MgNb2Rh3 [P4/mmm], (110) surface, 8.2 Å film / PBEsol / density of states N(E) averaged over approximately EF ± 0.2 eV: 0.821 states/eV per atom
Bi2Ag3Rb2Cs [R-3m] / SCAN+rVV10 / orientationally averaged effective hole mass (harmonic average): 0.518 m0
Zn3PdPt2Zr3(10-10) surface [P-62m], film thickness 18.6 Å / PBEsol / surface formation energy: 2.17 J m⁻²
Ga6Cu3La2 [P31m] / r2SCAN / density of states N(E) averaged over approximately EF ± 0.4 eV: 0.488 states/eV per atom
Bi5Ga2Ba5(110) surface [C2/m], film thickness 9.0 Å / PBEsol / vacuum work function: 2.88 eV
Ta2CrS6 [C2/m], sheet, 2 layers / r2SCAN+D3(BJ) / mean nearest-neighbour (NN) spacing: 2.397 Å / thickness between the outermost atoms: 8.902 Å / average layer spacing d_avg: 5.986 Å
MoCuO4(110) surface [Cmcm], film thickness 9.6 Å / r2SCAN (remark: doubtful: the cells may be in different spin or electronic states, so their differences needn't come from the stated change) / ionization energy: 5.37 eV
SnHfS3Se [Imm2] / PBEsol / lowest zone-centre optic mode frequency (negative when imaginary): 23.27 1/cm
Sn4Ni2Pd [C2/m] / HSE12s / calculated band-gap energy: 0.00 eV
Pd2MnO6 [P-31m], nanosheet, 2 layers thick / r2SCAN+rVV10 / ionization energy: 7.95 eV
Zn3PdBa4 [Pmm2], In replacing Zn (In_Zn) (site 3 of 3), 1 out of 12 / r2SCAN / density of states N(E) averaged over approximately EF ± 0.4 eV: 0.826 states/eV per atom
wolframite-type NiMoO4 [P2/c], Ca substituting for Mo, 1 in 4 / HSEsol (remark: not the ground state) / calculated largest gap near EF: 1.471 eV / calculated gap between the highest occupied and lowest unoccupied levels: 1.471 eV / net spin magnetization integrated over the cell: 4 μB / largest on-site spin moment: 1.014 μB; vs lab value: undoped NiMoO4 (P2/c): band gap 1.7 eV (polycrystal, 295 K, optical reflectance edge)